Computed values

[rVV10] molybdomenite (lead selenite), two-dimensional (2D) nanosheet, layer count 1 (remark: doubtful): direction-averaged hole mass mh (harmonic mean) = 2.358 m_0
[LDA] SnPtS4 in P-3m1, No. 164, Sb substitutional on Pt (Sb(Pt)), 1 in every 4 substituted: computed largest gap near EF = 0.468 eV, computed energy gap between occupied and unoccupied states = 0.000 eV
[PBE+D3(BJ)] TiVSnS6 in Cm, No. 8: mean interlayer distance = 5.505 Å
[r²SCAN] B5N2P3 in Imm2, No. 44, (010) slab, d_slab = 14.8 Å: VBM depth below vacuum = 5.38 eV
[HSE06@PBE] LaSi2NbO8 in I-4m2, No. 119: computed largest gap near EF = 4.323 eV, computed energy gap between occupied and unoccupied states = 4.323 eV
[PBE] Bi3Sb in Cm, No. 8, (010) slab, d_slab = 6.8 Å: electron work function = 4.02 eV
[r²SCAN] GeSi2O6 in C2, No. 5, Ga substitutional on Si (Ga(Si)), 1 in every 8 substituted: total magnetic moment per cell = 1 Bohr magnetons, max. atomic spin moment ms = 0.166 Bohr magnetons
[r²SCAN] ScBi2FeO6 in R3, No. 146 (remark: not the ground state): max. atomic spin moment ms = 3.856 Bohr magnetons
[PBE] cuprostibite (dicopper antimonide), (100) slab, d_slab = 6.1 Å: N(E) within ~0.2 eV of EF = 0.626 states/eV per atom
[EAM (force field)] W (tungsten) in Im-3m, No. 229: V/N = 15.8 Å^3/atom; vs experiment: volume = 15.85 Å³/atom (diffraction)
[PBEsol] Cd6Se3TeS2 in Cm: average electron effective mass = 0.06 m_0
[AM05] Bi2SeSI2 in Pmc21, No. 26 (remark: doubtful: it relaxed to a cell whose proportions differ from the given one's by over 8%): average electron effective mass = 0.45 m_0
[rSCAN] InBiSb2Te6, two-dimensional (2D) nanosheet (remark: doubtful): VBM depth below vacuum = 5.37 eV
[HSE06] α-Sr2VO4, (001) slab, d_slab = 6.3 Å (remark: doubtful: this k-mesh is coarse for a metal): electron work function = 2.23 eV
[LDA] Zn2SnSiN4 in Pc, No. 7: computed energy gap = 1.23 eV
[MACE-MPA-0 (machine-learned potential)] α-cobalt in P63/mmc, No. 194, (0001) slab, d_slab = 7.9 Å: surface energy σ = 2.27 J/m2; vs experiment: Co (β (HCP), P63/mmc): mean surface energy = 2.1 J/m²
[PBE+D3(BJ)] Mo4SSe7 in P3m1, As substituting for Se (site 4 of 7), 1 in 21: cell parameter a = 3.264 Å, cell parameter along the c axis = 25.08 Å, mean dopant-site bond length (CN = 3) = 2.524 Å, change in average atomic volume = -0.628 %
[PET-MAD-S 1.6 (machine-learned potential)] TiGeO4 in P63mc (remark: doubtful: the cell and its end members may not have kept one structure): energy of mixing ΔE_mix (reference states: TiO2 and GeO2, both in space group P63/mmc) = -55.64 meV/atom
[PBEsol] GaAl2P3 in I-4m2, No. 119, (100) slab, d_slab = 5.8 Å: VBM depth below vacuum = 5.59 eV
[PBE0@PBE] SnGe3S4 in Pm, No. 6: computed energy gap = 1.99 eV; vs experiment: Ge0.75Sn0.25S (Pnma): band gap = 1.4 eV (nanostructure, diffuse reflectance)
[PBE] zincblende gallium phosphide, (110) slab, d_slab = 15.4 Å: surface energy σ = 0.75 J/m2; vs experiment: surface energy = 1.5 J/m² (single crystal, (110) face, indentation bend fracture)
[SevenNet-l3i5 (machine-learned potential)] Na2ZnHfO4 in C2/m, (010) surface, 7.8 Å film: surface energy σ = 1.37 J/m2
[PBEsol] rutile TiO2 in P42/mnm: E_form = -3.14 eV/atom; vs experiment: formation enthalpy = -944 kJ/mol (rutile, 298 K)
[r²SCAN] stishovite (silica), (110) slab, d_slab = 5.9 Å: computed energy gap = 5.01 eV; vs experiment: bulk SiO2 (P42/mnm): optical gap = 8.75 eV (single crystal, 290 K, optical absorption threshold)
[MACE-MPA-0 (machine-learned potential)] MoAl5 in P6322, No. 182, (10-10) slab, d_slab = 4.2 Å: surface energy σ = 1.84 J/m2
[r²SCAN] CeMg2Si2-type BaPd2As2, Sb substitutional on As (Sb(As)), 8.33% Sb substitution: cell parameter a = 4.389 Å, cell parameter along the c axis = 5.859 Å, mean dopant-site bond length (CN = 6) = 2.766 Å, change in average atomic volume = 1.407 %
[PET-OMAD-S (machine-learned potential)] WSnTeSe3 in C2/m, No. 12: V/N = 27.0 Å^3/atom
[RPBE] Ga4AlP5 in I-4m2, No. 119: direction-averaged hole mass mh (harmonic mean) = 0.239 m_0
[PBEsol] Sr3As4 in Fdd2, No. 43, (010) slab, d_slab = 8.9 Å: computed minimum direct energy gap = 0.737 eV
[PBEsol] Pb3S2Se in I4/mmm, No. 139, neutral vacancy on the Pb sublattice (V(Pb)) (next to 2 S and 4 Se), 30-site supercell: average outward displacement of the defect's nearest neighbors = 0.066 Å, displacement d_max of the most displaced host atom = 0.088 Å
[LDA] WC-type niobium nitride, (11-20) slab, d_slab = 5.9 Å: N(E) within ~0.2 eV of EF = 0.650 states/eV per atom
[MACE-MPA-0 (machine-learned potential)] β-HGaO2 in Pmn21, No. 31: E_form = -1.71 eV/atom; vs experiment: HGaO2 (Pnma): formation enthalpy = -705.1 kJ/mol (powder, from solubility measurements and heat-capacity entropy)